Simulation summary

GGA-PBEsol predicts that the (010) surface of PdNiGe2 [Pmc21] (6.0 Å film) has a work function of 4.29 eV. GGA-PBE predicts that the (001) face of B31 NiSi (8.4 Å thick) has a density of states within about 0.2 eV of the Fermi level of 0.477 states/eV per atom. r²SCAN predicts that HfTiGe2Si2 [F222] has a lattice constant a of 5.020 Å, a lattice constant b of 8.621 Å and a lattice constant c of 8.818 Å. r²SCAN gives a sheet of Ta3Se4S2 a density of states within about 0.4 eV of the Fermi level of 0.433 states/eV per atom. GGA-PBE predicts that the (11-20) face of Ga2AlAs2Sb [P3m1] (4.2 Å thick) has an ionization energy of 5.22 eV. PBE+D3(BJ) predicts that a two-dimensional crystal of Sb2STe2 [R3m] (N = 2 layers) (remark: doubtful) has an electron affinity of 3.89 eV. r²SCAN predicts that ordered Hf0.5Zr0.5N [P-6m2] (remark: doubtful) has a mean Fermi velocity of 4.749 10⁵ m/s. HSE predicts that NiO [R-3m] has a theoretical widest gap near the Fermi level of 4.529 eV, a theoretical gap between filled and empty levels of 4.529 eV and a largest spin moment on one atom of 1.644 μB. As measured, it has a band gap of 3.5 eV (4 K, optical reflectivity) and an ordered moment of 2 μB (rhombohedral, for Ni, neutron diffraction). GFN1-xTB (tight binding) predicts that B6N3AsP2 [P31m] has a volume of 9.2 Å³/atom. rVV10 gives the (11-20) surface of MgHgSe2 [R3m] (10.7 Å film) an ionization energy of 5.74 eV. WC gives the (111) face of α-Cr (4.1 Å thick) a work function of 4.02 eV. In experiments on Cr (bcc, Im-3m), the work function is 4.6 eV. LDA predicts that the (11-20) surface of Ti2CN [R-3m] (4.5 Å film) has a density of states within about 0.2 eV of the Fermi level of 0.435 states/eV per atom. PBE0@PBE gives the (100) face of θ-Al2O3 (11.6 Å thick) a theoretical band gap of 6.83 eV. As measured, bulk Al2O3 (θ, C2/m) has a band gap of 7.4 eV. GGA-PBEsol gives the (100) face of ordered Mg0.25Zn0.75S [Pmn2_1] (7.7 Å thick) an electron affinity of 3.39 eV. GGA-PBE predicts that F_i^{0} in ReO3-type WO3 (32-atom host supercell, W-rich regime) has a defect formation energy of 1.10 eV. GGA-PBE gives Hf5Ga3 [P6_3/mcm] (remark: doubtful: the average over energy may be far from the value at the Fermi level itself, and can even change the other way) a density of states within about 0.4 eV of the Fermi level of 0.691 states/eV per atom. GGA-PBE gives a two-dimensional crystal of HfTeSe a work function of 4.89 eV. GGA-PBE predicts that the (001) surface of rock-salt NbC [Fm-3m] (4.5 Å film) has a work function of 3.38 eV. Experiment gives NbC (Fm-3m) a work function of 4.02 eV (298 K). RPBE+D3 gives the (110) surface of cubic KBH4 [F-43m] (4.7 Å film) an ionization energy of 6.67 eV. GGA-PBEsol gives BeO [P42/mnm] an energy of formation of -2.83 eV/atom. In the lab, BeO (P63mc) shows a formation enthalpy of -611 kJ/mol (298 K). GGA-PBE predicts that the (10-10) surface of Sc5AlN6 [P31m] (5.4 Å film) has a theoretical band gap of 0.93 eV. GGA-PBEsol gives the (11-20) face of α-LiAlO2 (7.1 Å thick) an electron affinity of 2.47 eV. r2SCAN+D4 gives the (11-20) surface of Al2NP [P3m1] (12.2 Å film) an ionization energy of 5.15 eV. GGA-PBEsol predicts that K2MgH2F2 [I4/mmm] has a volume of 15.4 Å³/atom.